First-principles data

At the GGA-PBE level, LiSrLaHf3O9 (P3m1, No. 156) (remark: doubtful) shows a ΔHf of -3.28 eV per atom.
According to r²SCAN, GeSb2S4 (I-4m2) has a volume of 23.0 Å³ per atom.
According to DFT-LDA, SiO2 (P3121, No. 152) ((0001) plane strained biaxially by +3.6%) has a static εr of 4.6. Experimentally, unstrained SiO2 (quartz, P3121) has a static permittivity of 4.5 (approximate).
At the PET-OMAD-S (machine-learned potential) level, Si (C2/m) shows a volume of 20.8 Å³ per atom. As measured, Si (Fd-3m) has a volume of 20.02 Å³/atom (298 K, diffraction).
At the PBE0 level, ScGe2SbSe5 (P3m1) shows a calculated energy band gap of 1.56 eV.
According to GGA-PBEsol, RuNi2Ge (Fm-3m, No. 225) (at the lattice parameters of RuNi2Cd) has a net magnetic moment μ of 0.20 μB per atom.
At the GGA-PBE level, Pd3Zn3Al2 (Pmm2) (at 6 GPa) shows a lattice parameter along the a axis of 4.203 angstrom, a unit-cell edge length b of 5.575 angstrom, a lattice parameter c of 4.825 angstrom, a D_calc of 8.363 g/cm3, an average nearest-neighbor distance ⟨dNN⟩ of 2.640 angstrom and a shortest Pd–neighbor distance in the first coordination shell of 2.637 angstrom.
At the rev-vdW-DF2 level, MnVN2Br2 (P-6m2, No. 187) ((0001) plane strained biaxially by -0.75%) shows a perpendicular strain ε⊥ along the (0001) normal of 0.339 %.
According to PET-OMat-S (machine-learned potential), Ga2AlAs2Sb (P3m1) (+0.5% uniaxial strain along [11-20]) has a min. optical phonon freq. at Γ (imag. as negative) of 46.25 cm⁻¹.
At the r²SCAN level, WO3 (P4/nmm) shows a volume of 13.9 Å³ per atom. Experiment gives it a volume of 13.83 Å³/atom (diffraction).
At the GGA-PBEsol level, LiRuZn2 (Fm-3m, No. 225) (at the lattice parameters of ScRuZn2) (remark: doubtful) shows a DOS within ~0.2 eV of EF of 0.528 states/eV per atom.
According to PET-OMat-S (machine-learned potential), Ni4Pd (Immm, No. 71) has a modulus of rigidity (Hill average) of 77.12 GPa and a Young's modulus (Voigt–Reuss–Hill average) of 204.0 GPa.
According to PBE0, HfSi2O6 (C222) has a calculated energy band gap of 7.40 eV.
According to PBE+D3, Ba3NBi (P63/mmc) (remark: doubtful: it includes the strain energy of another functional's geometry) has a ΔHf of -0.86 eV per atom.
At the MACE-MPA-0 (machine-learned potential) level, In2GaPAs2 (Imm2, No. 44) (remark: without LO-TO splitting) shows a highest phonon wavenumber at q = 0 (without LO–TO splitting) of 307 cm⁻¹.
According to MEAM (force field), MnFeCo2Ni4 (Pmm2) (+1% biaxial strain in the (010) plane) has a strain-induced change in total energy of 1.468 meV/atom and an average in-plane stress (tensile positive) of 2.044 GPa.
At the GGA-PBE level, SnSiN2O (Cc, No. 9) shows a static εr of 7.7.
At the HSE level, HfZr2SnO8 (C222, No. 21) shows a calculated lowest direct bandgap of 5.785 eV.
According to MACE-MPA-0 (machine-learned potential), La2PN (P4/mmm, No. 123) (at the lattice parameters of Y2PN) has a c44 of 33.53 GPa, an isotropic Poisson ratio (VRH) of 0.343, a polycrystalline longitudinal elastic wave velocity vl of 6.110 km s⁻¹, a polycrystalline transverse sound velocity of 2.984 km s⁻¹ and a Debye temperature from elastic constants of 373.8 K.
According to GGA-PBE, CaAl2ZrO6 (R32) (remark: doubtful) has an electron effective mass m* of 1.32 m₀.
At the GGA-PBEsol level, a nanosheet of MoW2S6 shows a calculated energy band gap of 1.80 eV.
According to SevenNet-l3i5 (machine-learned potential), Ta2Br (C2/m, No. 12) has a volume of 19.6 Å³ per atom.
At the HSE level, Ba2TiSnO6 (Fm-3m, No. 225) shows a calculated energy band gap of 4.59 eV.
At the HSE03 level, TiCl4 (P2/c) shows a calculated energy band gap of 3.43 eV.
At the DFT-LDA level, ordered In0.5Ga0.5Sb (P3m1, No. 156) shows a min. optical phonon freq. at Γ (imag. as negative) of 28.75 cm⁻¹.
At the MACE-MPA-0 (machine-learned potential) level, BaPbSn2O6 (P4/mmm, No. 123) shows a volume of 14.3 Å³ per atom.
According to PET-MAD-S 1.6 (machine-learned potential), hexagonal close-packed Ti ((0001)-plane biaxial strain: +1.5%, cell clamped out of plane) (remark: without LO-TO splitting) has a highest phonon wavenumber at q = 0 (without LO–TO splitting) of 183 cm⁻¹.
According to GGA-PBEsol, HfTiN2O (Cm, No. 8) has a harmonic mean of the directional hole effective masses of 0.787 m₀.
According to GFN1-xTB (tight binding), Al4P3N (P-43m) has a Vickers hardness (empirical model) of 5.555 GPa, a polycrystalline longitudinal elastic wave velocity vl of 7.259 km s⁻¹, a polycrystalline transverse sound velocity of 3.976 km s⁻¹ and a Debye temperature from elastic constants of 493.2 K.
At the GGA-PBE level, HfO2 (P42/nmc, No. 137) ((110) plane strained biaxially by -1.5%) shows a strain-induced change in total energy of 7.014 meV/atom and an average in-plane stress (tensile positive) of -6.555 GPa.
At the rev-vdW-DF2 level, Cd3Sn5Se8 (Fmm2, No. 42) shows a volume of 27.3 Å³ per atom.
According to GGA-PBEsol, ZrTi2N3 (Cmmm) has a ΔHf of -1.89 eV per atom.